Formula  Symmetry  System  Method  Remark  Result  experiment
spinel Sc₂CdS₄  -  -  HSE06+D3  -  cell parameter a 10.636 angstrom  a = 10.733 Å (spinel)
alpha-anhydrous borax  -  -  DFT-r2SCAN  -  calculated smallest valence-to-conduction band separation at the same k-point 5.29 eV  -
monoclinic Nb₂Rb₃AsSe₁₁  Cc, no. 9  -  vdW-DF2  -  volume per atom 32.8 Å³ per atom  volume 29.12 Å³/atom (diffraction)
cubic chromium monosilicide  P2₁3, no. 198  -  MACE-MPA-0 (a learned potential that was trained on PBE), at its own relaxed structure and not DFT's  -  volume per atom 12.5 Å³ per atom  volume 12.33 Å³/atom (diffraction)
filled skutterudite CeFe4P12  Im-3  -  DFT-PBE  -  volume per atom 13.9 Å³ per atom  -
rock-salt yttrium nitride  Fm3̄m, no. 225  -  revTPSS  -  ΔH_f -1.82 eV per atom  formation enthalpy -299.2 kJ/mol (cubic, 298 K)
tetragonal thorium oxytelluride  P4/nmm, no. 129  -  r2SCAN+rVV10  -  volume per atom 21.7 Å³ per atom  volume 21.47 Å³/atom (diffraction)
Cr2O3  R-3c  -  PBEsol, harmonic, on the crystal relaxed again in that  without LO-TO splitting  ω_max(Γ) 643 1/cm  -
fluorite-type strontium chloride  -  -  DFT-PBEsol  -  bulk elastic modulus 38 GPa  bulk modulus 36.81 GPa (fluorite, 298 K, adiabatic, from single-crystal constants, Brillouin scattering elastic constants)
tetragonal CsAuBr3 perovskite  I4/mmm  -  HSE06, corrected for spin-orbit coupling  -  calculated smallest valence-to-conduction band separation at the same k-point 1.55 eV  optical gap 1.6 eV (distorted perovskite, optical reflectivity)
B1 samarium monotelluride  -  4f electrons in the valence  r2SCAN0  -  C33 89.4 GPa; C44 17.0 GPa; C66 17.0 GPa  -
Fe2Mo3O8  P63mc  -  r2SCANh  -  ΔH_f -1.94 eV per atom  -
monoclinic europium oxysulfate  C2/c, no. 15  -  revPBE+D3  -  ΔH_f -2.36 eV per atom  -
NaSc(SeO3)2  Pnma  -  rev-vdW-DF2  -  ΔH_f -1.82 eV per atom  -
orthorhombic cesium lead bromide  -  -  DFT (LDA)  it relaxed far from the starting structure  electronic part of the relative permittivity (ε_el) 4.86  -
orthorhombic NaGe₃P₃  Pmc2₁, no. 26  -  vdW-DF3-opt2  -  volume per atom 22.4 Å³ per atom  volume 22.51 Å³/atom (93 K, diffraction)
Rh₂Lu Laves phase  -  -  BLYP  -  cell parameter a 7.583 angstrom  a = 7.422 Å (diffraction)
monoclinic calcium dialuminate  C2/c, no. 15  -  BLYP  -  cell parameter a 13.014 angstrom; lattice parameter b 8.998 angstrom; c 5.534 angstrom; lattice parameter β 105.60 deg  a = 12.886, b = 8.883, c = 5.442 Å (295 K, powder X-ray diffraction, on the paper's own axes)
β-Na2S2  P63/mmc  -  DFT-r2SCAN  -  volume per atom 21.8 Å³ per atom  Na2S2 (R-3m): volume 26.23 Å³/atom (diffraction)
tetragonal C12A7  I4̄, no. 82  -  DFT-r2SCAN  without LO-TO splitting  ω_max(Γ) 933 1/cm  -
orthorhombic magnesium tetraboride  Pnma, no. 62  -  revPBE  -  volume per atom 9.1 Å³ per atom  volume 9.04 Å³/atom (diffraction)
orthorhombic VAgRb₂S₄  Fddd, no. 70  -  B3LYP  -  calculated electronic band gap 2.76 eV  -
skutterudite Os₄LaSb₁₂  -  -  B3LYP  -  cell parameter a 9.480 angstrom  a = 9.303 Å (X-ray diffraction)
triclinic SnAu₂K₂S₄  P1̄, no. 2  -  DFT-PBE  -  ΔH_f -0.70 eV per atom  -
brucite (magnesium hydroxide)  -  -  DFT-PBE  -  C33 35.4 GPa; C44 18.4 GPa; C66 52.8 GPa  C33 46.3 GPa (brucite, trigonal, single crystal, 300 K, Brillouin scattering), C44 21.7 GPa (brucite, trigonal, single crystal, 300 K, Brillouin scattering)
pyrite-type osmium disulfide  Pa3̄, no. 205  on the r2SCAN structure  DFT-HSE06  -  calculated smallest valence-to-conduction band separation at the same k-point 1.15 eV  -
spinel zinc gallate  Fd3̄m, no. 227  -  rVV10  -  orientation-averaged shear modulus G 75.7 GPa; orientation-averaged Young's modulus 197 GPa; isotropic transverse contraction ratio 0.304; C11 230 GPa; C12 136 GPa; C13 136 GPa  Young's modulus 227 GPa (polycrystal)
CaB3O3(OH)5·4H2O  P21/c  -  AM05  it relaxed far from the starting structure  volume per atom 8.2 Å³ per atom  -
ammonium chloride phase III  -  -  RPBE  -  bulk elastic modulus 16 GPa  NH4Cl (solid, Pm-3m): bulk modulus 17 GPa (single crystal, 250 K, single-crystal elastic constants)
ErVO4  I41/amd  -  B3LYP  -  cell parameter a 7.120 angstrom; c 6.282 angstrom  a = 7.095, c = 6.271 Å (single crystal, single-crystal X-ray diffraction)
defect chalcopyrite mercury indium selenide  -  -  HSEsol  -  calculated smallest valence-to-conduction band separation at the same k-point 1.40 eV  band gap 1.45 eV
α-GeTe  R3m  -  revTPSS  -  calculated smallest valence-to-conduction band separation at the same k-point 0.69 eV  -